crystal  symmetry  case  functional  remark  result  experimental value
Pb2AlTaO6  P4/mmm  -0.5% biaxial strain in the (001) plane  DFT-PBEsol  doubtful  CBM effective mass 0.42 m_e  -
GaAl3As2Sb2  P3m1, No. 156  -  SevenNet-0 (machine-learned potential)  -  c44 20.05 GPa  -
Ga6AsSb5  Cm, No. 8  -  DFT-r2SCAN  -  a-axis lattice constant 18.61 Å; lattice constant b 4.291 Å; cell parameter along the c axis 8.581 Å; mass density 5.488 g/cm^3; mean NN distance 2.589 Å; lattice parameter β (conventional cell) 103.3 degrees  -
Mg2ZnO3  P-3m1, No. 164  under uniaxial strain of -1.2% in the [0001] direction  BLYP  -  volume 10 Å³ per atom  -
ordered Cs0.5Na0.5F  R-3m, No. 166  -  DFT-PBE  -  a-axis lattice constant 3.806 Å; cell parameter along the c axis 19.23 Å; mass density 4.003 g/cm^3; mean NN distance 2.631 Å; shortest center-to-vertex distance in the Cs coordination polyhedron 2.944 Å; distance from cesium to the furthest atom in its first coordination sphere 2.944 Å  -
Ti3CoSi4  Pm, No. 6  -  DFT-PBE  -  volume 14 Å³ per atom  -
InSbNP  P3m1, No. 156  -1% equibiaxial strain in (0001)  PBE+D3(BJ)  -  strain energy 3.048 meV per atom; mean in-plane stress σ_∥ (positive = tensile) -2.152 GPa  -
MoIr  P-6m2  -  DFT-r2SCAN  -  E_f -0.2 eV per atom  -
rock-salt GeSe  Fm-3m  -  DFT (LDA)  -  a-axis lattice constant 5.516 Å; mass density 6.001 g/cm^3; mean NN distance 2.758 Å  a = 5.73 Å (high-temperature cubic B1); GeSe (orthorhombic, Pnma): density = 5.6 g/cm³ (298 K)
Ta2Mo2S7Se  P3m1, No. 156  +1.5% equibiaxial strain in (0001)  PBE+D3(BJ)  -  volume 19 Å³ per atom  -
InGaAlP3  P3m1, No. 156  -  PET-MAD-S 1.6 (machine-learned potential)  -  B_0 74 GPa  -
Ga5P3As2  R3m  -4.5% uniaxial strain along [1-100]  DFT-PBE  -  volume 21 Å³ per atom  -
SnWO5  Pm, No. 6  under uniaxial strain of -1.2% in the [001] direction  DFT-PBE  -  a-axis lattice constant 3.833 Å; lattice constant b 3.800 Å; cell parameter along the c axis 6.753 Å; mass density 6.509 g/cm^3; mean NN distance 1.910 Å; shortest center-to-vertex distance in the W coordination polyhedron 1.809 Å  -
CdZn3O4  Pm  +3% biaxial strain in the (001) plane, other dimensions held  DFT-PBE  doubtful: the gap is so narrow that the bands may be inverted  CBM effective mass 0.06 m_e  -
Ru3Rh2Al5  P4/mmm  -2% biaxial strain in the (100) plane  vdW-DF-cx  doubtful: it includes the strain energy of another functional's geometry  strain energy 15.34 meV per atom  -
rock-salt lanthanum nitride  -  -  DFT-HSE06  -  calculated band gap 0.8 eV  -
Ti3S5Se  -  sheet  DFT-r2SCAN  -  ionization energy 5.8 eV  -
Li4Mg  C2/m  +3% biaxial strain in the (001) plane  DFT-PBEsol  -  distance from lithium to the furthest atom in its first coordination sphere 3.825 Å; out-of-plane strain ε_⊥ for the (001) orientation -1.209 %  -
chalcopyrite copper aluminum ditelluride  -  under uniaxial strain of +2.4% in the [110] direction  DFT-PBEsol  -  strain energy 3.093 meV per atom; uniaxial stress (tension positive) 1.522 GPa  -
ordered Cd0.5Zn0.5Se  P3m1, No. 156  -  DFT-HSE06  -  calculated band gap 1.8 eV  Cd0.5Zn0.5Se (alloy, F-43m): band gap = 2.1 eV (experimental value quoted from Adachi's 2009 compilation)
ordered Ta0.25Nb0.75C  Pmmm, No. 47  under uniaxial strain of -1.5% in the [001] direction  DFT-r2SCAN  -  volume 11 Å³ per atom  -
cadmium telluride  P6422, No. 181  -  DFT-PBEsol  doubtful: the gap is so narrow that the bands may be crossed or inverted  calculated lowest direct bandgap 0.155 eV  CdTe (F-43m): band gap = 1.45 eV (bulk)
ThAu  Cmcm, No. 63  at the lattice parameters of ThRh  AM05  -  near-Fermi-level density of states (DOS, window half-width ≈ 0.2 eV) 0.899 states/eV per atom; average band velocity magnitude at E_F 4.080 10⁵ m/s  -
ordered In0.5Ga0.5S  P63mc, No. 186  at the lattice parameters of InGaSe2  HSE06@PBE  -  calculated lowest direct bandgap 1.164 eV  -